Simulation summary

Q: What does PET-OMat-S (machine-learned potential) give for a neutral Ir vacancy defect (Vac_Ir) (next to 8 Al, 3 Cu and 3 Ir) in IrNi₂CuAl₄ (No. 25) (32-atom cell, from the pure elements)?
A: The ΔE_f is 1.54 eV.

Task: estimate the HSE12s result for Cs2TaBrCl3I2 (Fmm2) (remark: doubtful: a missing or small moment may come from starting with too little spin, or none).
Answer: mean density of states in a window of roughly ±0.4 eV centred on E_F 0.330 states/eV per atom

Q: What does HSE03 give for a neutral Hf vacancy defect (Vac_Hf) (next to 4 C and 2 N) in HfZrCN (No. 99) (48-atom cell)?
A: The mean density of states in a window of roughly ±0.4 eV centred on E_F is 0.190 states/eV per atom.

Q: What does r²SCAN give for a neutral Au vacancy defect (Vac_Au) (next to 3 In and 6 Mg) in MgAuIn (No. 189) (27-atom cell, from the pure elements)?
A: The ΔE_f is 1.55 eV.

Q: What does HSE give for RbTlIn₂Cl₄ (No. 10)?
A: The bulk modulus K is 18 GPa.

Task: estimate the r2SCAN+rVV10 result for a neutral Se-on-S antisite defect (Se_S) (site 3 of 3) in W₃MoS₆Se₂ (No. 187) (36-atom cell, from the pure elements).
Answer: ΔE_f 0.46 eV

Task: estimate the HISS result for a (10-10) film of RuCoCu (about 9 Å thick).
Answer: calculated bandgap 0.00 eV

Task: estimate the LDA result for a neutral Sn vacancy defect (Vac_Sn) in SnSi₅C₆ (No. 115) (48-atom cell, from the pure elements) (remark: doubtful: it includes the strain energy of another functional's geometry).
Answer: ΔE_f 4.94 eV

Q: What does HSE give for the (001) surface of B-Ta2O5 (C2/c) (13.4 Å film)?
A: The calculated bandgap is 4.08 eV.
When bulk Ta2O5 (phase not stated) is measured, the band gap is 3.9 eV.

Task: estimate the r2SCAN+D3(BJ) result for a 2D sheet of ZrBrCl (No. 11) (2 layers).
Answer: cleaving energy 0.29 J m⁻²

Task: estimate the PET-OMat-S (machine-learned potential) result for a Ga-for-Ti substitution (Ga_Ti) (3-fold site) in Ti₈C₅ (No. 166) (1 in 16).
Answer: ΔE_sub 1.69 eV

Q: What does HSE give for a Sn₅SSe₄(100) slab (No. 12) (12.1 Å film) (remark: doubtful: the cells may differ in a second way, such as a distortion that only some of them made, so their differences needn't come from the stated change)?
A: The electron affinity is 3.89 eV.

Task: estimate the HSE result for a Ge-for-Si substitution (Ge_Si) (next to 3 Hf and 6 Pt) in ScHfPt₄Si₂ (No. 38) (25% Ge).
Answer: mean density of states in a window of roughly ±0.4 eV centred on E_F 0.244 states/eV per atom

Task: estimate the GGA-PBEsol result for Y₃Tl (No. 166) (under +0.75% of biaxial strain in the (111) plane).
Answer: unit-cell edge length a 6.816 angstrom and lattice parameter c 8.251 angstrom

Q: What does r²SCAN give for Ti₈AlSb₂ (No. 12) (remark: doubtful: it includes the strain energy of another functional's geometry)?
A: The ΔE_f is -0.34 eV atom⁻¹.

Task: estimate the HSE result for a 2D sheet of Bi₅SbS₃Te₆ (remark: doubtful).
Answer: valence band maximum below the vacuum level 5.45 eV

Task: estimate the HSE result for a Co₂Ni₂Cu(101̄0) slab (No. 164) (6.4 Å film).
Answer: mean density of states in a window of roughly ±0.2 eV centred on E_F 0.283 states/eV per atom, spin polarization near E_F -10.55 % and largest atomic spin magnetic moment 2.205 μ_B

Q: What does r2SCAN+rVV10 give for a neutral vanadium-on-Mo antisite defect (site 2 of 3) in Mo₃VSe₃Te₅ (No. 156) (36-atom cell, from the pure elements) (remark: doubtful: it includes the strain energy of another functional's geometry)?
A: The ΔE_f is -0.16 eV.

Q: What does GGA-PBEsol give for the (11-20) surface of RbBrF2 (R-3m) (6.8 Å film)?
A: The E_surf is 0.14 J m⁻².

Q: What does HSE03+SOC give for the (010) surface of TiPt2 (Immm) (11.3 Å film)?
A: The calculated bandgap is 0.00 eV.

Q: What does HSEsol give for the (11-20) surface of HfTe (P-6m2) (7.4 Å film) (remark: doubtful: it includes the strain energy of another functional's geometry)?
A: The E_surf is 1.24 J m⁻².

Task: estimate the r²SCAN result for a neutral N interstitial in MgAu6In (P-6m2) (24-atom cell, from the pure elements) (remark: doubtful).
Answer: ΔE_f 2.42 eV

Task: estimate the r²SCAN result for SrPb₂Te₃ (No. 164).
Answer: electron band mass 0.20 m_e

Task: estimate the SCAN result for hexagonal tungsten disilicide.
Answer: volume 13.2 A^3/atom
As measured, WSi2 (I4/mmm) has a volume of 13.48 Å³/atom (diffraction).

Q: What does GGA-PBEsol give for a LaPd₂GaGe(100) slab (No. 129) (8.6 Å film)?
A: The E_vac − E_F is 3.98 eV.

Task: estimate the HSE result for Fr8HfZrTe8 (Amm2).
Answer: volume 54.2 A^3/atom

Task: estimate the GGA-PBEsol result for a Ni₃AgSn₃(010) slab (No. 8) (8.2 Å film).
Answer: E_vac − E_F 4.49 eV

Q: What does r²SCAN give for Zn substituting for S (site 2 of 3) in V5S8 (C2/m) (1 in 16) (remark: doubtful)?
A: The unit-cell edge length a is 11.32 angstrom, the b lattice parameter is 6.755 angstrom, the lattice parameter c is 8.048 angstrom, the mean distance between the dopant and its 3 nearest neighbours is 2.736 angstrom and the change in average atomic volume is 1.306 %.

Task: estimate the PET-MAD-S 1.6+D3(BJ) (machine-learned potential) result for YLuCl₂Br₄ (No. 5).
Answer: ΔE_f -2.44 eV atom⁻¹

Q: What does PBEsol+DMFT give for the (11-20) surface of FeCoNi2 (P-3m1) (6.2 Å film)?
A: The maximum PM-phase persistent d-shell moment is 2.765 μ_B and the largest instantaneous d-electron local moment is 2.905 μ_B.

Q: What does GGA-PBEsol give for a barium zirconate(101̄0) slab (No. 167) (6.8 Å film)?
A: The electron affinity is 1.65 eV.

Q: What does N12 give for a neutral Sb vacancy defect (Vac_Sb) (site 5 of 5) in In₆AsSb₅ (No. 5) (36-atom cell)?
A: The calculated HOMO-LUMO energy gap ΔE_HL is 0.000 eV.